Simulation summary

formula & space group & system & functional & remark & result & lab value \\
\hline
Al$_{2}$AsSb & P3m1 & +1% (0001) biaxial strain & mBJ & - & computed smallest direct gap 0.904 eV & - \\
cesium lutetium silver iodide Cs$_{2}$LuAgI$_{6}$ & Fm$\bar{3}$m & - & DFT (PBEsol) & - & computed smallest direct gap 2.136 eV & - \\
Ga$_{3}$N$_{2}$As & Imm2 & shear strain of +6.75% between the [100] and [010] directions & DFT-LDA & - & density of states within about 0.2 eV of the Fermi level 0.044 states/eV per atom; energy relative to the unstrained cell 9.488 meV/atom; shear stress 3.180 GPa & - \\
Zr$_{2}$CN & R$\bar{3}$m & +1.5% (0001) biaxial strain & DFT (PBEsol) & - & density of states within about 0.2 eV of the Fermi level 0.261 states/eV per atom; mean Fermi velocity 7.924 10⁵ m/s & - \\
lithium bismuth chromium oxide LiBiCr$_{4}$O$_{8}$ & Imm2 & - & HSE06 hybrid DFT & - & computed band gap 3.2 eV & - \\
K$_{2}$Se$_{3}$ (potassium triselenide) & Cmc2$_{1}$ & -2% (010) biaxial strain & DFT-LDA & - & longest distance from K to its first shell of neighbours 3.671 Å; strain normal to the (010) plane 1.870 % & - \\
PtAg3 & Cmmm & - & revPBE & - & density of states within about 0.2 eV of the Fermi level 0.332 states/eV per atom; mean Fermi velocity 8.045 10⁵ m/s & - \\
Sb (antimony) & P6$_{3}$/mmc & - & r2SCAN meta-GGA & - & volume 27 Å³/atom & volume 25.11 Å³/atom (diffraction) \\
GaAl2SbAs2 & P3m1 & - & DFT (PBE) & - & formation energy -0.3 eV/atom & - \\
Zr$_{4}$Al$_{2}$CN & P$\bar{3}$m1 & uniaxial [11$\bar{2}$0] strain of -3% & PET-OMat-S (machine-learned potential) & - & volume 17 Å³/atom & - \\
cadmium zinc telluride CdZnTe$_{2}$ & P3m1 & uniaxial [11$\bar{2}$0] strain of +0.75% & DFT (PBEsol) & - & lattice constant a 4.408 Å; lattice constant c 7.292 Å; density 5.830 g/cm³; mean distance to the nearest neighbour 2.673 Å; shortest distance from Te to its first shell of neighbours 2.629 Å; longest distance from Te to its first shell of neighbours 2.791 Å & - \\
CuSn$_{4}$ intermetallic & Ccce & - & MACE-MPA-0 (machine-learned potential) & - & volume 25 Å³/atom & - \\
Ni2AuSn & Fm-3m & - & MACE-MPA-0 (machine-learned potential) & - & volume 15 Å³/atom & - \\
mercury strontium nitride HgSrN & P4$_{2}$/mmc & - & DFT (PBE) & - & computed band gap 0.0 eV & - \\
magnesium vanadium oxide Mg$_{2}$V$_{3}$O$_{8}$ & P31c & - & PBE+U & - & largest spin moment on one atom 1.030 μB & - \\
BeBrCl & Ima2 & uniaxial [001] strain of -2% & DFT-LDA & - & mean electron effective mass 0.33 m_e & - \\
NiCuAl$_{2}$ intermetallic & P4/mmm & under biaxial strain of +1% in the (100) plane, other dimensions fixed & MACE-MPA-0 (machine-learned potential) & without LO-TO splitting & highest zone-center phonon frequency 309 cm-1 & - \\
titanium tungsten carbide TiWC$_{2}$ & P4/mmm & - & DFT (PBEsol) & - & elastic constant C13 117.1 GPa; elastic constant C33 807.4 GPa; elastic constant C44 191.9 GPa; Poisson's ratio (Hill average) 0.220; longitudinal speed of sound in a polycrystal 7.825 km/s; transverse speed of sound in a polycrystal 4.687 km/s & - \\
K$_{2}$SnF$_{6}$ (potassium hexafluorostannate) & P$\bar{3}$m1 & - & DFT (PBE) & - & volume 17 Å³/atom & - \\
Mg2Cd & Fm-3m & - & DFT (PBE) & - & computed band gap 0.0 eV & - \\
2H-SiGe & - & - & AM05 & - & formation energy 0.0 eV/atom & - \\
BiGeSbTe4 & - & 2D sheet, -2% biaxial strain in its plane & DFT (PBE) & doubtful & ionization energy 4.5 eV & - \\
NbAlC2 & P3m1 & - & PET-OMat-S (machine-learned potential) & doubtful & bulk modulus 195 GPa & - \\
Hf3Nb2N5 & R-3m & -1% uniaxial strain along [1-100] & DFT (PBEsol) & - & density of states within about 0.2 eV of the Fermi level 0.344 states/eV per atom; energy relative to the unstrained cell 1.323 meV/atom; uniaxial stress, positive in tension -3.825 GPa & - \\